Calculated properties

LaFe₄Al₈ [I4/mmm, no. 139], biaxially strained by -0.75% in the (001) plane; DFT (PBEsol); density of states within about 0.4 eV of the Fermi level: 0.630 states/eV per atom; spin polarisation near the Fermi level: -31.28 %; largest spin moment on one atom: 1.457 μB; magnetocrystalline anisotropy (positive for an easy axis): -0.090 meV/atom; magnetocrystalline anisotropy per volume (positive for an easy axis): -0.988 MJ/m³; orbital moment of the most magnetic element: 0.049 μB
Si [C2/m, no. 12]; Tersoff (force field); volume: 21 Å³/atom [measured: Si (Fd-3m): volume = 20.02 Å³/atom (diffraction)]
Y3Rh2ZnAu2 [Ama2], +1.5% shear strain between [100] and [001]; DFT (PBEsol); density of states within about 0.4 eV of the Fermi level: 0.604 states/eV per atom; energy relative to the unstrained cell: 0.645 meV/atom; shear stress: 0.692 GPa
SrNiPdGaSi [Pma2, no. 28]; DFT-LDA; density of states within about 0.4 eV of the Fermi level: 0.602 states/eV per atom
Cd2HgZnSe4 [Imm2]; r²SCAN0; calculated band gap: 2.0 eV
CsRb₃P₂F₁₀ [Pmm2, no. 25]; DFT-LDA; formation energy: -2.7 eV/atom
Mn₃FePd₄ [P4/mmm, no. 123]; r2SCAN meta-GGA (remark: not the ground state); volume: 15 Å³/atom
kesterite Cu2ZnGeS4 [I-4], -3% uniaxial strain along [110]; r2SCAN meta-GGA; lattice constant c: 10.71 Å; density: 4.466 g/cm³; mean distance to the nearest neighbour: 2.264 Å; shortest distance from Cu to its first shell of neighbours: 2.273 Å; longest distance from Cu to its first shell of neighbours: 2.294 Å; mean transverse strain: 0.886 % [measured: unstrained Cu2ZnGeS4 (I-4): a = 5.342, c = 10.51 Å (X-ray diffraction); unstrained Cu2ZnGeS4 (orthorhombic, Pmn21): density = 4.35 g/cm³]
tetragonal β-Bi₂O₃, +0.5% axial strain in the [110] direction; mBJ; calculated band gap: 2.5 eV [measured: unstrained Bi2O3 (β, tetragonal, P-421c): band gap = 2.58 eV]
C₃H₆N₂S [P2₁/c, no. 14], at p = 1 GPa; HISS (remark: doubtful: the cells may differ in a second way, such as a distortion that only some of them made, so their differences needn't come from the stated change); calculated band gap: 5.4 eV
Hf₂TiNi₄Ge₄ [Immm, no. 71]; MACE-MPA-0 (machine-learned potential); volume: 15 Å³/atom
AuCo2Sn2 [Pmma], on the lattice of CuCo2Sn2; r2SCAN meta-GGA; magnetic moment: 0.2 μB/atom